DFT results

RbCa(OH)3 (R3) / optB86b-vdW / cell volume per atom: 12.8 Å3/atom
CsPb2ScO6 (P-31m) / r²SCAN+rVV10 / cell volume per atom: 20.2 Å3/atom
Cr3IrO6F2 (Cmmm) / r2SCAN / cell volume per atom: 10.2 Å3/atom
MgIO4(IO3) (C2) / r2SCAN / cell volume per atom: 13.9 Å3/atom
Ag2WSe4 (I-42m) / r²SCAN+rVV10 / cell volume per atom: 26.6 Å3/atom
CsNaCoI4 (Pnma) / r²SCAN+rVV10 / magnetic moment per atom: 0.00 Bohr magnetons per atom
LiBaLaWO6 (P21) / HSE06 / cell volume per atom: 13.3 Å3/atom
Ta8HgSe (P4/nmm) / r²SCAN+rVV10 / crystallographic density Dx: 15.61 g/cm3 / decomposition energy ΔEd (compound minus competing phases): 60 meV atom⁻¹ / cohesive energy per atom: 7.12 eV per atom / density of states at the Fermi level: 0.82 per eV per atom
Fe3ZrN4 (Pm-3m) / r2SCAN / cell volume per atom: 10.3 Å3/atom
HoScS3 (R32) / r²SCAN+rVV10 (remark: 4f levels left out) / computed bandgap: 2.30 eV
YAgSe2 (R-3m) / HSEsol / cell volume per atom: 23.3 Å3/atom
La2CdS2I4 (R-3m) / r²SCAN+rVV10 / computed bandgap: 2.44 eV
AlBO3 (C2/m) / r2SCAN / cell volume per atom: 7.5 Å3/atom [observed: AlBO3 (R-3c): volume = 7.91 Å³/atom (diffraction)]
LiCaBO3 (P-6c2) / r2SCAN / magnetic moment per atom: 0.00 Bohr magnetons per atom
Sn(OH)Br (C2/m) / r²SCAN+rVV10 / cell volume per atom: 18.4 Å3/atom
K2Ti6O12S (C2/m) / r²SCAN+rVV10 / K0: 54 GPa
Ga4SeS5 (P1) / r²SCAN+rVV10 / crystallographic density Dx: 3.92 g/cm3 / decomposition energy ΔEd (compound minus competing phases): 6 meV atom⁻¹ / cohesive energy per atom: 3.81 eV per atom
Zn2C (Pn-3m) / r2SCAN / magnetic moment per atom: 0.00 Bohr magnetons per atom
ZrTiCo2 (Fm-3m) / PBE / crystallographic density Dx: 7.18 g/cm3 / decomposition energy ΔEd (compound minus competing phases): 50 meV atom⁻¹ / cohesive energy per atom: 5.70 eV per atom / density of states at the Fermi level: 0.82 per eV per atom
W2Ni3Si (P63/mmc) / r2SCAN / G-modulus: 160 GPa / elastic modulus (E): 405 GPa
Rh2MnSb (I4/mmm) / r2SCAN / crystallographic density Dx: 10.38 g/cm3 / decomposition energy ΔEd (compound minus competing phases): 29 meV atom⁻¹ / cohesive energy per atom: 4.66 eV per atom / density of states at the Fermi level: 0.32 per eV per atom
Y(OH)S·H2O (Pmm2) / r²SCAN+rVV10 / E_f: -1.72 eV per atom
TlSnF3 (Cc) / HSE06 / computed direct band gap: 3.69 eV
BiCu3Co4O12 (Im-3) / r2SCAN / E_f: -1.06 eV per atom